r²SCAN run on BaTiP2 in R-3m finished: mean atomic volume = 22.8 A^3/atom
GGA-PBEsol run on HfW3N4 in C2/m finished: mean atomic volume = 10.3 A^3/atom
GGA-PBEsol run on AuCu4Ni2 in P-1 finished: mean atomic volume = 11.9 A^3/atom
r²SCAN run on Hf3Nb4N7 in C2/m finished: mean atomic volume = 11.2 A^3/atom
HSE run on W4Cr9 in R-3m, biaxial ε∥ = -1.6%, (0001) plane finished: mean atomic volume = 12.4 A^3/atom
r²SCAN run on CoSn4 in P4/nbm, biaxial ε∥ = +0.5%, (001) plane (remark: doubtful) finished: mean atomic volume = 23.2 A^3/atom
GFN1-xTB (tight binding) run on Rh7Al in Fm-3m, biaxial ε∥ = -2.25%, (001) plane finished: mean atomic volume = 13.2 A^3/atom
MACE-MPA-0 (machine-learned potential) run on HfGe2SiO8 in Pmmn finished: mean atomic volume = 10.0 A^3/atom
r2SCAN+rVV10 run on Co4Pt3Ni3 in P3m1 finished: mean atomic volume = 12.3 A^3/atom
PET-OMat-S (machine-learned potential) run on Pd5Al3 in Cmmm finished: mean atomic volume = 14.7 A^3/atom
optB86b-vdW run on RhCu in Pm-3m finished: mean atomic volume = 12.9 A^3/atom
r²SCAN run on Nb2SeS in Fmm2 finished: mean atomic volume = 16.7 A^3/atom
GGA-PBEsol run on Y3Ni4As4 in Immm finished: mean atomic volume = 16.7 A^3/atom
r2SCAN+SOC run on LaCuAuSn2 in I-4m2 finished: mean atomic volume = 23.2 A^3/atom
HSE run on Li2PtBr6 in Fm-3m finished: mean atomic volume = 29.2 A^3/atom
r²SCAN run on Ru4Cu in I4/m finished: mean atomic volume = 13.3 A^3/atom
GGA-PBEsol run on Nb5Se4 in I4/m, -0.75% strain applied along the [100] axis finished: mean atomic volume = 18.3 A^3/atom
AM05 run on Mg2ZnBN3 in P6_3/mmc finished: mean atomic volume = 12.2 A^3/atom
rev-vdW-DF2 run on SnGeSSe3 in P2_1/m, biaxial ε∥ = +4.5%, (100) plane (remark: doubtful: it relaxed to a cell whose proportions differ from the given one's by over 8%) finished: mean atomic volume = 24.1 A^3/atom
GGA-PBEsol run on AlBN2 in P3m1 finished: mean atomic volume = 8.2 A^3/atom
GGA-PBEsol run on LaYO3 in Pm-3m finished: mean atomic volume = 15.5 A^3/atom
GGA-PBEsol run on Ga9In3N2 in P-3m1 finished: mean atomic volume = 17.7 A^3/atom
r²SCAN run on Gd3NbO7 in C222_1 finished: mean atomic volume = 13.8 A^3/atom
WC run on α-cristobalite-like CO2 in P4_12_12 finished: mean atomic volume = 7.5 A^3/atom; vs experiment: CO2 (Pa-3): volume = 14.82 Å³/atom (150 K, diffraction)